HSE06 hybrid DFT run on CsRb2P (Fm-3m), on the lattice of CsRb2As finished: calculated energy gap = 1.24 eV
DFT (PBEsol) run on TiSe (P63/mmc), +1% uniaxial strain along [0001] finished: lowest optical phonon frequency at Γ (imaginary shown as negative) = 173.0 1/cm
r2SCAN meta-GGA run on BaCaAg2Sn2 (C2, No. 5) finished: average distance between Ca and its 12 nearest neighbours = 3.455 angstrom
DFT (PBEsol) run on ZrW2N3 (Cm, No. 8) finished: polycrystalline P-wave velocity = 6.797 km/s, polycrystalline transverse sound velocity = 3.881 km/s, θD from the mean sound velocity = 584.2 K
mBEEF run on CsRbLiGaH6 (P3m1, No. 156) finished: volume = 16.4 Å³ per atom
r2SCAN meta-GGA run on ScZnRhO4 (Imma, No. 74), under biaxial strain of +1.5% in the (100) plane, other dimensions fixed finished: average nearest-neighbor distance = 2.025 angstrom, minimum first-shell distance around Rh = 2.084 angstrom, distance from Rh to its farthest first-shell neighbor = 2.086 angstrom
HSE06 hybrid DFT run on Ti2RhPtSi2 (P-6m2) finished: lowest optical phonon frequency at Γ (imaginary shown as negative) = 62.87 1/cm
DFT (PBEsol) run on WMoO4 (Cmmm, No. 65) finished: enthalpy of formation = -1.98 eV atom⁻¹
DFT-LDA run on FeNiP (P-62m, No. 189), +1.8% [11-20]/[0001] shear strain finished: magnetic moment = 0.40 μB per atom
DFT (PBEsol) run on TiVInC (P-3m1, No. 164) finished: bulk modulus B = 145 GPa
HSEsol run on ScPt2Pd (P4/mmm, No. 123) finished: volume = 15.3 Å³ per atom
GLLB-SC run on BeHgZnS3 (P3m1) finished: calculated Eg^dir = 1.967 eV
SCAN+rVV10 run on AgBiS (Pnma) (remark: doubtful: it includes the strain energy of another functional's geometry) finished: enthalpy of formation = -0.05 eV atom⁻¹
r2SCAN meta-GGA run on Pb3SrTa2O9 (P6_3/m, No. 176) finished: enthalpy of formation = -2.39 eV atom⁻¹
PBEsol+SOC run on TaNbCo4Al6 (I4/mmm), on the lattice of TaNbRh4Al6 finished: magnetic moment = 0.07 μB per atom
HSE06 hybrid DFT run on Zn2Sn2P3As (C2, No. 5) finished: calculated energy gap = 1.47 eV
HSE06 hybrid DFT run on BaMg3La2 (P4/mmm) finished: density of states within about 0.4 eV of the Fermi energy = 0.818 states/eV per atom
vdW-DF3-opt1 run on BaNi2P2 (I4/mmm, No. 139), +3.6% isotropic strain within the (001) plane finished: volume = 18.5 Å³ per atom
MACE-MPA-0 (machine-learned potential) run on BaLa2O3 (P-3m1, No. 164) finished: volume = 18.2 Å³ per atom
HISS run on Ni3Zn3Ge (R-3m, No. 166) (remark: without LO-TO splitting) finished: ω_max(Γ) = 290 1/cm
HSE06 hybrid DFT run on Ag2In2SeSTe2 (P1, No. 1) finished: calculated energy gap = 1.04 eV
PET-OMAD-S (machine-learned potential) run on CaIrGaAl (R3m, No. 160) finished: VRH shear modulus G = 28.38 GPa, Hill-averaged Young's modulus = 74.04 GPa, elastic stiffness constant C11 = 157.8 GPa, elastic stiffness constant C12 = 87.68 GPa, elastic stiffness constant C13 = 24.85 GPa, elastic stiffness constant C33 = 65.15 GPa
MACE-MPA-0 (machine-learned potential) run on AgAlSiO4 (I-4, No. 82) finished: volume = 14.2 Å³ per atom
HSE06 hybrid DFT run on AgBa2Br5 (C2/c, No. 15), lattice fixed to that of AgPb2Br5 finished: calculated energy gap = 3.60 eV
r2SCAN meta-GGA run on PtNi (R-3m, No. 166), lattice fixed to that of CuNi finished: magnetic moment = 0.49 μB per atom [expt.: unstrained Ni0.5Pt0.5 (alloy, Fm-3m): saturation moment per atom 0.22 μB (average moment per atom)]
r2SCAN meta-GGA run on KAgF6 (R-3m, No. 166), under 1.5 GPa pressure (remark: doubtful: two programs disagree under PBEsol) finished: lattice parameter a = 7.436 angstrom, ΔV/V0 = -5.518 %
SevenNet-l3i5+D3(BJ) (machine-learned potential) run on alpha-Bi2SeO5 finished: enthalpy of formation = -1.20 eV atom⁻¹ [expt.: formation enthalpy -959.49 kJ/mol, or -1.2431 eV/atom (298.15 K, determinations scatter widely, none recommended, calorimetry)]
GFN1-xTB (tight binding) run on r-boron nitride, +0.75% isotropic strain within the (0001) plane finished: strain energy per atom = 3.417 meV per atom, mean biaxial stress (tension positive) = 7.755 GPa
B1WC run on rubidium lithium sulfate (F-43m, No. 216), lattice fixed to that of CsLiSO4 finished: calculated energy gap = 6.62 eV
DFT (PBEsol) run on CuNiO2 (C2/m, No. 12), +1% isotropic strain within the (001) plane finished: calculated energy gap = 0.00 eV [expt.: CuNiO2 (phase not stated): band gap 2.4 eV (sol-gel film, grain size 115 nm)]
DFT-LDA run on CsLuRuH6 (F-43m, No. 216) finished: hole effective mass mh* harmonically averaged over directions = 2.990 m₀
DFT (PBEsol) run on V2CO (I4_1/amd, No. 141) finished: lowest optical phonon frequency at Γ (imaginary shown as negative) = -52.24 1/cm